Calculated properties

crystal, symmetry, case, theory, remark, result, expt.
Hf2RuRh, Fm-3m, "neutral v_Ru, 32-site supercell", r²SCAN, -, N(E) within ~0.4 eV of EF 0.681 states/eV per atom, -
magnesium tin nitride, -, "(100) thin film, ~9 Å thick ({10-10} of the parent hexagonal lattice)", HSE06, -, calculated Eg (direct) 1.237 eV, -
L10 CoPt, P4/mmm, "Hf_Co, substitution level 1/16", HSE06, doubtful: it includes the strain energy of another functional's geometry, energy of substitution -3.14 eV, -
Si3Ge2Sn, Cm, "(010) facet, 8.0 Å slab, dangling bonds saturated with H", sX-LDA, -, calculated energy gap 1.35 eV, -
2H-vanadium diselenide, P6_3/mmc, -, r²SCAN+D3(BJ), -, largest atomic spin magnetic moment 1.102 Bohr magnetons, -
TlCrO2Cl2, Pmm2, "sheet, 2 layers", rVV10, doubtful, work function φ 6.30 eV, -
Zr3Sn, -, "(001) thin film, around 10 angstroms thick, outermost tin swapped out for lead", LDA (VWN), -, N(E) within ~0.2 eV of EF 1.248 states/eV per atom, -
Hf2FeIn, P4/mmm, -, WC, -, N(E) within ~0.2 eV of EF 0.985 states/eV per atom, -
tetradymite-type Bi2Se2Te, -, -, HSE06+D3(BJ), -, calculated widest DOS gap near the Fermi level EF 1.110 eV; calculated energy gap between occupied and unoccupied states 1.110 eV, "Bi2Se2Te (alloy, R-3m): band gap = 0.25 eV (ARPES at 10-80 K)"
In3GaSb2Bi2, C2, -, GGA-PBEsol, -, ΔHf -0.02 eV per atom, -
Mg3Cd3SSe5, Cm, "Li_Mg (site 2 of 3), substitution level 1/9", GGA-PBEsol, -, energy of substitution 1.52 eV, -
L21 YPd2Sn, -, -, PET-OMat-S (machine-learned potential), -, ΔHf -0.88 eV per atom, -
UHg2, P6/mmm, "(10-10) facet, 4.4 Å thick", GGA-PBEsol, -, nearest-neighbor distance averaged over all atoms 2.950 Å; slab thickness between the outermost nuclei 2.983 Å; shortest interatomic distance 2.950 Å, -
Sc2Co3Ga, R-3m, "neutral O_i, 24-site supercell", r²SCAN, -, displacement d_max of the most displaced host atom 0.333 Å, -
SbSe2, C2/m, -, r²SCAN+D3(BJ), -, average nearest-neighbor distance around Sb (CN = 5) 2.824 Å, -
Pt2SSe2Te, Pm, -, optB88-vdW, -, N(E) within ~0.4 eV of EF 0.262 states/eV per atom, -
Al3NP2, P-4m2, "neutral N_P (site 1 of 3), 48-atom cell, μi = μi(pure element)", LDA, doubtful: it includes the strain energy of another functional's geometry, E_f -1.28 eV, -
Co6PdNi, P3m1, -, optB88-vdW, -, N(E) within ~0.4 eV of EF 1.078 states/eV per atom; spin polarization near the Fermi level -60.02 %; largest atomic spin magnetic moment 1.741 Bohr magnetons, -
HfZr4NbN6, P3m1, "O_N (site 5 of 6), substitution level 1/18", GGA-PBEsol, -, energy of substitution -1.28 eV, -
Zr3TiVGe3, P-31m, -, GGA-PBEsol, -, N(E) within ~0.4 eV of EF 0.602 states/eV per atom, -
Hg3STe2, Cm, "neutral Te_Hg (next to 2 S and 2 Te), 36-site supercell", HSE06, -, calculated widest DOS gap near the Fermi level EF 0.222 eV; calculated energy gap between occupied and unoccupied states 0.222 eV, -
La5GaSe4, I4/m, "Br_Se, substitution level 1/12", BEEF-vdW, -, N(E) within ~0.4 eV of EF 0.629 states/eV per atom, -
LaFeO3, Imma, "S substituting for O (5-fold site), 4.17% S", r²SCAN, "doubtful: the run may have ended in a false, metastable or unconverged electronic or spin state", N(E) within ~0.4 eV of EF 0.284 states/eV per atom; spin polarization near the Fermi level -42.79 %; cell spin magnetic moment 36.56 Bohr magnetons; largest atomic spin magnetic moment 3.911 Bohr magnetons, -
Sc2IrAl, P4/mmm, "(110) facet, 9.3 Å thick", r²SCAN, -, nearest-neighbor distance averaged over all atoms 2.769 Å; slab thickness between the outermost nuclei 7.170 Å; shortest interatomic distance 2.644 Å, -
Ba2H3I, P-3m1, "Sr_Ba, dopant: Sr, 12.5%", HSE06, -, calculated widest DOS gap near the Fermi level EF 3.115 eV; calculated energy gap between occupied and unoccupied states 3.115 eV, -
cobalt phosphosulfide, Pmn2_1, "(010) facet, 4.4 Å thick", HISS, -, electron affinity (EA) 5.15 eV, -
Mg5Pd, P4/mmm, "neutral v_Mg (site 2 of 3), 24-site supercell", r²SCAN+SOC, -, N(E) within ~0.4 eV of EF 0.351 states/eV per atom, -
CaLaZn, I4mm, "(110) surface, 10.2 Å film", GGA-PBEsol, -, work function φ 2.97 eV, -
LaPdPb, P-62m, -, r²SCAN, -, ΔHf -0.87 eV per atom, -
AlIn2As3, Cmc21, -, r²SCAN, -, volume 26.4 Å^3/atom, -
BaSrNCl, R3m, "(11-20) facet, 11.8 Å thick", r²SCAN+D4+SOC, -, electron affinity (EA) 1.07 eV, -
Y2Pt6P, R-3m, "(0001) facet, 22.7 Å thick", GGA-PBEsol, -, work function φ 4.83 eV, -